First-principles data

Calculations on Co2HfSi2 in I4/mmm with PBEsol yield a density of states within about 0.4 eV of the Fermi energy of 0.545 states/eV per atom.
With r2SCAN, we obtain for an ordered Hf0.5Ti0.5O2(010) slab in Pc (thickness t = 14.8 Å) a calculated smallest valence-to-conduction band gap at the same k-point of 3.389 eV.
Calculations on an ordered Si0.5Sn0.5(0001) slab in R-3m (20.6 Å thick hydrogen-passivated film) with PBE+D3 yield a VBM depth below vacuum of 4.39 eV.
With PBEsol, we obtain for the (111) surface of Mo in Im-3m (8.1 Å film) a density of states within about 0.2 eV of the Fermi energy of 0.718 states/eV per atom.
Calculations on an AlB2-type HfB2(11-20) slab (thickness t = 9.4 Å) with r2SCAN yield a density of states within about 0.2 eV of the Fermi energy of 0.440 states/eV per atom.
With HSE06@PBE, we obtain for the (110) surface of zinc-blende ZnS in F-43m (7.7 Å film) an E_vac − E_CBM of 3.41 eV. Measurements on the (110) surface of ZnS (F-43m) find an electron affinity of 3.8 eV ((110) face, photoemission ionisation energy minus band gap).
Calculations on Y3AlO6 in Cmc2_1 with PBEsol yield a calculated bandgap energy of 4.39 eV.
Calculations on the Sc_Y (q = 0) defect in Y2Sc2InN5 in C2/m (supercell of 30 atoms) with PBEsol yield a mean radial shift ⟨Δr⟩ of the defect's first neighbours (negative if inward) of -0.071 Å and a max. displacement of host atoms of 0.079 Å.
Calculations on the V_Si (q = 0) defect (site 2 of 2) in HfZrSi2O8 in Pm (24-atom supercell, referenced to the pure elements) with PBE yield a formation energy of 13.50 eV.
Calculations on an InGa2As3(010) slab in Cmc2_1 (thickness t = 7.1 Å) with r2SCAN yield a VBM depth below vacuum of 5.17 eV.
Calculations on a Zr2Co2In(100) slab in P4/mbm (thickness t = 10.6 Å) with PET-OMat-S (machine-learned potential) yield a surface energy σ of 1.55 J m-2.
With MACE-MPA-0 (machine-learned potential), we obtain for TiMoN in I41md a softest optical mode frequency at q = 0 (negative if unstable) of 125.8 cm^-1.
With PBE, we obtain for GeSiO2S2 in C2 a calculated largest Eg near the Fermi energy of 2.442 eV and a calculated gap between the highest occupied and lowest unoccupied levels of 2.442 eV.
With rev-vdW-DF2, we obtain for an Ag(001) slab (thickness t = 18.2 Å) a calculated bandgap energy of 0.00 eV. In the lab, bulk Ag (Fm-3m) shows a band gap of 0 eV (a metal, no gap).
Calculations on the Li_i (q = 0) defect in graphite (C) in P6_3/mmc (48-atom supercell, referenced to the pure elements) with LDA (remark: doubtful) yield a formation energy of -0.22 eV.
With LDA, we obtain for the (11-20) surface of MgZnSe2 in R3m (8.3 Å film) an E_vac − E_CBM of 4.01 eV.
With PBE, we obtain for a ScCuS2(11-20) slab in P3m1 (thickness t = 5.6 Å) a mean NN distance of 2.315 Å, a geometric slab thickness excluding atomic radii of 3.981 Å and a shortest interatomic distance of 2.215 Å.
With HSE06@PBE, we obtain for Cs2AgAuO2 in Fmmm a calculated bandgap energy of 2.75 eV.
Calculations on the (11-20) surface of InAlPAs in R3m (6.2 Å film) with PBEsol+D3 yield a VBM depth below vacuum of 5.16 eV.
Calculations on an InGaSbBi(11-20) slab in R3m (thickness t = 4.5 Å) with PBE+D3(BJ) (remark: doubtful: it includes the strain energy of another functional's geometry) yield a surface energy σ of 0.42 J m-2.
With PBE, we obtain for a slab cut parallel to the (100) plane of Ta6C5Si (~10 Å slab cut parallel to {110} of the cubic parent structure, with Nb occupying the outermost Ta sites) a mean NN distance of 2.169 Å, a thickness t measured between outermost atomic centres of 7.909 Å and a distance from a substituted site to the nearest host atom in the film of 2.094 Å.
With LDA, we obtain for a two-dimensional crystal of BiSbSe2Te in P2/m (1 ML) a me* of 0.10 m_e.
With PBE, we obtain for the (10-10) surface of HfN in P63/mmc (5.4 Å film) (remark: doubtful: it includes the strain energy of another functional's geometry) a surface energy σ of 2.08 J m-2.
With PBE, we obtain for an ilmenite-type LiNbO3(10-11) slab in R-3 (thickness t = 4.3 Å) an E_vac − E_CBM of 3.87 eV. In experiments on LiNbO3 (R3c), the electron affinity is 1.5 eV.
Calculations on the Ge_B defect in B2S2Te in I4_1md (substitution level 1/12) with PBE yield a substitution energy E_sub of 1.15 eV.
With PBEsol, we obtain for a Pb4SnSe5(110) slab in I4/mmm (thickness t = 9.1 Å) (remark: doubtful) a surface energy σ of 0.25 J m-2.
Calculations on the V_Ga (q = 0) defect (site 2 of 3) in ordered In0.25Ga0.75S in P3m1 (32-atom supercell, referenced to the pure elements) with r2SCAN (remark: doubtful: it includes the strain energy of another functional's geometry) yield a formation energy of 3.56 eV.
With vdW-DF2, we obtain for an AgCuIn4(100) slab in I422 (thickness t = 10.3 Å) a density of states within about 0.2 eV of the Fermi energy of 0.509 states/eV per atom.
Calculations on the (010) surface of SnGe2N4 in P21/m (4.8 Å film) with LDA yield a calculated smallest valence-to-conduction band gap at the same k-point of 0.214 eV.
With PET-OMat-S (machine-learned potential), we obtain for Fe2Co3Ag3 in P4mm an E_form of 0.23 eV atom⁻¹.
With r2SCAN, we obtain for Na3BiO4 in P2/c a lattice constant a of 5.828 Å, a b lattice parameter of 6.665 Å and a c-axis lattice parameter of 5.655 Å. Measurements on it find a = 5.871, b = 6.696 Å (diffraction, on the paper's own axes).
With PW91, we obtain for a Cs3BrI2(100) slab in Cmmm (thickness t = 9.4 Å) an E_vac − E_CBM of 1.48 eV.